r²SCAN+rVV10 predicts that C₁₆H₁₅NOS (space group Cc) has an average atomic basin volume of carbon from Bader analysis of 9.9 Å^3, an average atomic basin volume of hydrogen from Bader analysis of 6.7 Å^3, an average atomic basin volume of oxygen from Bader analysis of 18.7 Å^3, an average atomic basin volume of nitrogen from Bader analysis of 10.3 Å^3 and an average atomic basin volume of sulfur from Bader analysis of 24.2 Å^3.
DFT-r2SCAN predicts that magnesium plumbide (Mg₂Pb) (space group Pnma) has a volume of 25 Å^3/atom. In experiments on Mg2Pb (Fm-3m), the volume is 26.62 Å³/atom (diffraction).
DFT-r2SCAN gives V2MoFe (space group P4/mmm) a vanadium 3d occupation number per atom of 3.9, a normalized first moment of the occupied V 3d projected density of states about E_F of -2.00 eV, a molybdenum 4d occupation number per atom of 5.4, a normalized first moment of the occupied Mo 4d projected density of states about E_F of -2.43 eV, an iron 3d occupation number per atom of 6.7 and a normalized first moment of the occupied Fe 3d projected density of states about E_F of -2.82 eV.
DFT-r2SCAN predicts that K₂MgNpO₆ (potassium magnesium neptunium oxide) (space group Fm3̄m) has a volume of 14 Å^3/atom.
DFT-r2SCAN predicts that Hf2In2C (space group R-3m) has an average atomic basin volume of hafnium from Bader analysis of 14.3 Å^3, an average atomic basin volume of indium from Bader analysis of 27.2 Å^3 and an average atomic basin volume of carbon from Bader analysis of 14.3 Å^3.
r²SCAN+U+rVV10 gives FeI2 (space group C2/m) a 46 component of the elastic stiffness tensor in Voigt notation of -1.0 GPa.
DFT-r2SCAN predicts that RbKFe₄S₆ (rubidium potassium iron sulfide) (space group Amm2) has an electron band mass of 14.00 mₑ.
DFT-r2SCAN predicts that CdZnGe₂As₄ (space group I4̄) has a cadmium 4d occupation number per atom of 10, an occupied Cd 4d band center relative to the valence band maximum of -8.58 eV, a zinc 3d occupation number per atom of 10, an occupied Zn 3d band center relative to the valence band maximum of -7.06 eV, a germanium 4s occupation number per atom of 1.3 and an occupied Ge 4s band center relative to the valence band maximum of -9.54 eV.
DFT-r2SCAN gives Y₂Ti₂O₅Se₂ (space group I4/mmm) an electron effective mass in the ab plane of 0.62 mₑ.
r²SCAN+U predicts that Cs2NaPuBr5 (space group Cmc21) has a site-projected magnetic moment of Pu of 5.61 μB.
r²SCAN+U predicts that MnPtGeO6 (space group P-31c) has a mean net atomic charge of Mn from Bader analysis of 2.04 e, a mean net atomic charge of Pt from Bader analysis of 1.70 e, a mean net atomic charge of Ge from Bader analysis of 2.55 e and a mean net atomic charge of O from Bader analysis of -1.05 e.
r²SCAN+rVV10 predicts that C₁₄H₁₄S₂ (space group P2₁) has a shear modulus G of 3.7 GPa, a modulus of elasticity in tension of 9.9 GPa, a ν of 0.34, a calculated density of 1.35 g/cm³, a bulk modulus of elasticity of 10.2 GPa and an A_U of 1.8.